CaAu2GaAl [P4/nmm], (100) surface, 4.3 Å film by HSE06 (remark: doubtful: it includes the strain energy of another functional's geometry) → surface formation energy 0.9 J/m^2
ordered Mg<sub>0.4</sub>Cd<sub>0.6</sub>Se<sub>0.2</sub>Te<sub>0.8</sub> [No. 160], (11-20) slab, 6.8 Å film by LDA → electron affinity χ 3.9 eV
CuNiV<sub>2</sub> [No. 123], neutral copper on the nickel site (Cu<sub>Ni</sub>), 36-atom cell, from the pure elements by r2SCAN → E<sub>f</sub> 0.6 eV
Rb2CaZn2Se4 [C2/m] by r2SCAN+rVV10 → atomic volume 27 Å3/atom
Rb5H3Cl2 [C2/m], neutral H vacancy (6-fold site), 30-atom cell, from the pure elements by HSE06 (remark: doubtful: it includes the strain energy of another functional's geometry) → E<sub>f</sub> 0.9 eV
PbMgS<sub>2</sub> [No. 166], (11-20) slab, 9.7 Å film by N12 → electron affinity χ 3.2 eV
Pb5STe4 [C2/m], neutral Pb vacancy (site 2 of 3), 30-atom cell, from the pure elements by HSE06 (remark: doubtful: it includes the strain energy of another functional's geometry) → E<sub>f</sub> 2.4 eV
ordered Si<sub>0.5</sub>Ge<sub>0.5</sub> [No. 8], phosphorus atom occupying a silicon lattice site (P<sub>Si</sub>) (next to 3 Ge and 1 Si), 1 in 18 by PBEsol → energy of substitution 0.3 eV
Zn2Mo3O8 [P63mc], V substituting for Zn (4-fold site), 1 in 4 by HSEsol (remark: doubtful: a label or description may not fit the structure that was computed) → computed largest gap near E<sub>F</sub> 0.561 eV, computed highest occupied to lowest unoccupied eigenvalue gap 0.000 eV, net spin magnetic moment per cell 1 μB, maximum local spin moment 1.775 μB; vs experiment: undoped Zn2Mo3O8 (polar hexagonal A2Mo3O8 (kamiokite type), P63mc): band gap 1.75 eV (single crystal, optical transmittance)
BiSrBa [No. 129] by r2SCAN → computed energy band gap 0.0 eV
TiHf<sub>2</sub>N [No. 71] by PBEsol → formation energy from the elements -1.0 eV atom⁻¹
RuNaRb<sub>2</sub>F<sub>6</sub> [No. 225], (110) slab, 12.0 Å film by r2SCAN+D3(BJ) → maximum local spin moment 0.708 μB
Zr2Ni4ZnAl [P-3m1], (10-10) surface, 10.5 Å film by PBEsol → computed energy band gap 0.0 eV
In<sub>2</sub>Y<sub>6</sub>CO [No. 225] by MS1 → near-Fermi-level density of states (DOS, window half-width ≈ 0.4 eV) 0.406 states/eV per atom
Pd<sub>5</sub>MnAs [No. 123], neutral interstitial manganese (Mn<sub>i</sub>), 28-atom cell, from the pure elements by PBEsol → E<sub>f</sub> 0.7 eV
SrCuSi3 [I4mm], neutral Cu vacancy, 25-atom cell by PBEsol → near-Fermi-level density of states (DOS, window half-width ≈ 0.4 eV) 0.273 states/eV per atom
Cd<sub>2</sub>MgSTe<sub>2</sub> [No. 71] by r2SCAN → near-Fermi-level density of states (DOS, window half-width ≈ 0.4 eV) 0.171 states/eV per atom
BiRuAs [No. 14], (010) slab, 6.4 Å film by r2SCAN+SOC (remark: doubtful: it includes the strain energy of another functional's geometry) → surface formation energy 0.9 J/m^2
MnInF<sub>3</sub> [No. 12] by r2SCAN (remark: not the ground state; doubtful) → hole conductivity effective mass (directional harmonic mean) 2.160 m_e
B<sub>2</sub>PSb [No. 160] by vdW-DF-cx → computed smallest direct gap 1.634 eV
P<sub>2</sub>S<sub>3</sub> [No. 31], atomically thin sheet, 2 layers by r2SCAN+D3(BJ) → cleaving energy 0.2 J/m^2
HfBaS<sub>3</sub> [No. 167], neutral vacancy on the barium sublattice (V<sub>Ba</sub>), 30-atom cell, from the pure elements by MACE-MPA-0+D3(BJ) (machine-learned potential) → E<sub>f</sub> 7.0 eV
RuCo3Ge3Si [R3] by PBEsol → near-Fermi-level density of states (DOS, window half-width ≈ 0.4 eV) 0.616 states/eV per atom, spin polarisation near the Fermi level -21.15 %, maximum local spin moment 0.291 μB
Mo<sub>2</sub>WZrS<sub>8</sub> [No. 187], rhenium atom occupying a molybdenum lattice site (Re<sub>Mo</sub>), 1 in 6 by HSE06 → near-Fermi-level density of states (DOS, window half-width ≈ 0.4 eV) 0.182 states/eV per atom